First-principles data

DFT (LDA) run on rock-salt AgBr in Fm-3m, No. 225 finished: calculated VBM–CBM gap = 0.32 eV; vs measured: band gap 2.5 eV (powder, UV-vis diffuse reflectance)
DFT-PBE run on double perovskite LiLa2RuO6(010) slab, 5.8 Å film (remark: not the ground state; doubtful: differences from other cells or methods may come from unequal k-meshes, smearings or other settings) finished: maximum local spin moment = 1.300 μ_B
rSCAN run on rhombohedral PbCdS2 in R-3m, No. 166, In incorporated on the Pb sublattice (In_{Pb}), 1 in 7 (remark: doubtful: it includes the strain energy of another functional's geometry) finished: substitution energy = 0.54 eV
PBE+D3(BJ) run on monoclinic Mo3SSe3Te2 in Cm, No. 8 finished: mean interlayer distance = 6.573 angstrom
DFT-PBE run on Zn2SiO4 in I-42d, Ga substituting for Si, 1 in 4 finished: substitution energy = 5.15 eV
DFT (LDA) run on monoclinic PbCd2SeTe2 in Cm, No. 8, neutral Cd vacancy defect (v_{Cd}) (site 4 of 4), 36-atom cell, from the pure elements finished: formation enthalpy = 1.71 eV
DFT-PBEsol run on MgCuAl2, (001)-oriented film, about 11 Å thick finished: calculated VBM–CBM gap = 0.00 eV
DFT-r2SCAN run on orthorhombic HfZr2CN2(010) slab in Immm, No. 71, 9.2 Å film (remark: doubtful: it includes the strain energy of another functional's geometry) finished: E_surf = 1.64 J/m2